Simulation summary

## Ba1 F4 H2 O2 Te1 [Pmn2$_{1}$], substitutional Bi on the Te site, sublattice concentration 1/4
LDA results
calculated widest band gap in the vicinity of the Fermi level: 3.831 eV
calculated E$_{gap}$ (HOMO-LUMO): 0.322 eV
expt.: undoped Ba1 F4 H2 O2 Te1 (Pmn21): optical gap = 5.9 eV

## Au7 Ba2 Sn1 [P-4m2], substitutional Ge on the Sn site, sublattice concentration 1/4
r²SCAN results
DOS within ~0.4 eV of E$_{F}$: 0.327 states/eV per atom

## SnS$_{2}$ (tin disulfide) [I4$_{1}$/amd], substitutional Lu on the Sn site, sublattice concentration 1/8
GGA-PBEsol results
remark: doubtful
total spin magnetic moment of the cell: 0.270 Bohr magnetons
maximum local spin moment: 0.023 Bohr magnetons

## Sr2SiF8 [C2/m]
GGA-PBEsol results
calculated minimum direct energy gap: 6.765 eV

## In5Al3Sb8 [Cm], neutral Sb interstitial, 48-atom cell, from the pure elements
SevenNet-0+D3(BJ) (machine-learned potential) results
E$_{form}$: 1.8 eV

## Pb4SnSe2Te3 [Fmm2], Sb substituting for Pb (site 3 of 4), 1 in 12
r²SCAN+rVV10+SOC results
remark: doubtful: it includes the strain energy of another functional's geometry
substitution energy: 1.4 eV

## Al5 Cu3 Ir2 [C2/m], substitutional Pd on the Cu site (10-fold site), sublattice concentration 1/12
GGA-PBEsol results
substitution energy: -0.9 eV

## Ge2 Hf1 Si6 Ti3 [C2]
HSE06 results
DOS within ~0.4 eV of E$_{F}$: 0.275 states/eV per atom

## Au6 Ca2 Sb1 [P-3m1]
GGA-PBEsol results
DOS within ~0.2 eV of E$_{F}$: 0.299 states/eV per atom
isotropic shear modulus μ (Hill approximation): 15.50 GPa
VRH-averaged elastic modulus E: 44.05 GPa
single-crystal elastic constant C11: 110.6 GPa
single-crystal elastic constant C12: 76.39 GPa
single-crystal elastic constant C13: 84.39 GPa

## Al1 Pt5 [P-62m], neutral Pt-site vacancy (next to 2 Al and 10 Pt), supercell size: 36 atoms, chemical potential limit: Al-rich
HSE06 results
remark: doubtful: it includes the strain energy of another functional's geometry
E$_{form}$: 0.8 eV

## Mg3 Si2 [P4$_{3}$2$_{1}$2], (100)-oriented surface, 10.4-Å-thick slab
HSE06 results
vacuum work function: 3.6 eV

## hexagonal LaH$_{3}$O$_{3}$, neutral La-site vacancy, supercell of 28 atoms
PBEsol+D3(BJ) results
total spin magnetic moment of the cell: 3 Bohr magnetons
maximum local spin moment: 0.360 Bohr magnetons

## Hf2 Rh1 V3 [R-3m], substitutional Y on the Hf site, sublattice concentration 1/8
r²SCAN results
remark: doubtful: the average over energy may be far from the value at the Fermi level itself, and can even change the other way
DOS within ~0.4 eV of E$_{F}$: 0.910 states/eV per atom

## Zr2TiGeO8 [P2], Al substituting for Ge, 1 in 4
DD-r²SCANH results
calculated widest band gap in the vicinity of the Fermi level: 2.675 eV
calculated E$_{gap}$ (HOMO-LUMO): 2.501 eV
total spin magnetic moment of the cell: 1 Bohr magnetons
maximum local spin moment: 0.454 Bohr magnetons

## rock-salt lead polonide, neutral interstitial O atom, supercell size: 32 atoms, chemical potential limit: Po-rich
vdW-DF-cx results
remark: doubtful: it includes the strain energy of another functional's geometry
E$_{form}$: -0.2 eV

## pyrope (Mg$_{3}$Al$_{2}$Si$_{3}$O$_{12}$), neutral Al-on-Si antisite, 80-atom supercell, referenced to the pure elements
HSE06 results
remark: doubtful: it includes the strain energy of another functional's geometry
E$_{form}$: 3.5 eV